Calculated properties

Rb$_{3}$NiO$_{2}$(O$_{2}$)$_{2}$ (space group C2/c) / r2SCAN+U / theoretical band gap 0.95 eV
potassium molybdate (space group C2/m) / DD-r2SCANH with spin-orbit coupling / theoretical band gap 8.15 eV
SrBi3O4Cl3 (space group I4mm) / HSE06+D3 / theoretical band gap 1.86 eV
Mg$_{2}$Hf$_{5}$W$_{5}$Rh$_{6}$ (space group P$\bar{3}$m1) / PBE / theoretical band gap 0.00 eV
magnesium tellurite (space group P6$_{3}$mc) / HSE06 / theoretical band gap 5.68 eV
K$_{2}$AlH$_{5}$ (space group P4/mmm) / r2SCAN / theoretical band gap 2.74 eV
gallium(II) sulfide (space group R$\bar{3}$m) / HSE06 / theoretical band gap 2.39 eV; vs observed: GaS (3-layer polytype, R-3m): band gap 2.55 eV (film, room-temperature photoluminescence)
Ag2PS3 (space group P-1) / r2SCAN+D4 / theoretical band gap 2.15 eV
Ca$_{3}$Zn$_{7}$Si$_{5}$ (space group I4mm) / r2SCAN / theoretical band gap 0.00 eV
OH2Br2Cl2 (space group Cm) / HSE06 / theoretical band gap 3.34 eV
Li$_{2}$CdGeSe$_{4}$ (space group Pmn2$_{1}$) / HSE06 / theoretical band gap 2.48 eV; vs observed: Li2CdGeSe4 (Pna21): band gap 2.5 eV (powder, diffuse reflectance)
CdAu$_{2}$Se$_{2}$ (space group C222) / HSE06 / theoretical band gap 0.65 eV
Lu$_{2}$Fe$_{3}$Co (space group P6$_{3}$/mmc) / r2SCAN / theoretical band gap 0.00 eV
Rb$_{2}$Te$_{2}$ (space group Pbam) / HSE06 / theoretical band gap 1.64 eV
Zr$_{3}$Os$_{4}$Si$_{2}$ (space group P$\bar{6}$) / PBE / theoretical band gap 0.00 eV
ZnSc2S4 (space group Fd-3m) / DD-r2SCANH with spin-orbit coupling / theoretical band gap 1.74 eV; vs observed: optical gap 2.1 eV (spinel, optical absorption)